Simulation summary

According to HSE06 hybrid DFT, C11H15BO3 in P-1, #2 has a calculated direct gap E_g^dir of 4.50 eV and a calculated band-gap energy (incl. SOC) of 4.41 eV.
According to r2SCAN meta-GGA, TlPb2TaO6 in C2/m, #12 has a calculated direct gap E_g^dir of 1.95 eV and a calculated band-gap energy (incl. SOC) of 1.70 eV.
At the HSE06 hybrid DFT level, CdSbO2F in P21/m, #11 shows a calculated direct gap E_g^dir of 3.33 eV, a calculated band-gap energy (incl. SOC) of 3.24 eV and a calculated direct band gap with SOC of 3.32 eV.
According to HSE06 hybrid DFT, CsV2S3 in Cmcm, #63 has a calculated direct gap E_g^dir of 0.69 eV.
At the HSE06 hybrid DFT level, C7H19Cl2N3OPtS in Cc shows a calculated direct gap E_g^dir of 4.31 eV, a calculated band-gap energy (incl. SOC) of 4.24 eV and a calculated direct band gap with SOC of 4.27 eV.
Experimentally, Fe2Mo3O8 (polar hexagonal A2Mo3O8 (kamiokite type), P63mc) has a band gap of 1.0 eV (single crystal, optical transmittance). According to HSE06 hybrid DFT, Fe2Mo3O8 in Cmc21, #36 has a calculated direct gap E_g^dir of 1.98 eV.
According to HSE06 hybrid DFT, Eu2O2(SO4) in C2/c, #15 has a calculated direct gap E_g^dir of 2.90 eV.
At the HSE06 hybrid DFT level, FrNa2Cu3P2 in R-3m shows a calculated direct gap E_g^dir of 1.16 eV, a calculated band-gap energy (incl. SOC) of 1.14 eV and a calculated direct band gap with SOC of 1.14 eV.
At the HSE06 hybrid DFT level, C21H21ClO3Sn in R3, #146 shows a calculated direct gap E_g^dir of 4.39 eV, a calculated band-gap energy (incl. SOC) of 4.35 eV and a calculated direct band gap with SOC of 4.39 eV.
At the HSE06 hybrid DFT level, ordered In0.5Ga0.5Br in P21/m, #11 shows a calculated direct gap E_g^dir of 1.75 eV and a calculated band-gap energy (incl. SOC) of 1.37 eV.
According to HSE06 hybrid DFT, V6O7F5 in P1, #1 has a calculated direct gap E_g^dir of 1.93 eV.
At the r²SCAN+U level, TlMnO3 in C2/c, #15 shows a calculated direct gap E_g^dir of 0.57 eV and a calculated band-gap energy (incl. SOC) of 0.33 eV.